DFT (PBEsol) run on orthorhombic Rb2PbSe2 in Ibam, using the Rb2PbTe2 cell parameters finished: theoretical minimum direct energy gap = 1.582 eV
HSE06 hybrid DFT run on tetragonal MgCd4O5 in I4/m, ε_[100] = -2%, uniaxial finished: theoretical minimum direct energy gap = 2.562 eV, strain-induced change in total energy = 2.483 meV atom⁻¹, σ (uniaxial, tension positive) = -3.134 GPa
r2SCAN meta-GGA run on CsCuBr2I in I4/mmm, on the lattice of CsAgBr2I finished: theoretical minimum direct energy gap = 0.364 eV
HSE06 hybrid DFT run on MgCd6Se5Te2 in R3m finished: theoretical minimum direct energy gap = 0.970 eV
rev-vdW-DF2 run on anatase TiO2 in I41/amd, +2% biaxial strain in the (001) plane, other dimensions held finished: theoretical minimum direct energy gap = 2.329 eV; vs experiment: unstrained TiO2 (anatase, I41/amd): smallest direct gap = 3.98 eV (experiment quoted from earlier work)
r²SCAN+D3(BJ) run on trigonal InGa2TeSe2 in P3m1 finished: theoretical minimum direct energy gap = 0.542 eV
TM run on monoclinic Pb4Cd2Se3Te3 in Cm, at 3 gigapascals finished: theoretical minimum direct energy gap = 0.808 eV
HSE06 hybrid DFT run on monoclinic LaInCdTeSe2 in Pm finished: theoretical minimum direct energy gap = 1.895 eV